How well do first-principles methods describe G-phase Mg6Ni16Si7?

Lattice constant a: calculated: GGA-PBE 11.29 Å | expt.: 11.316 Å (powder X-ray diffraction)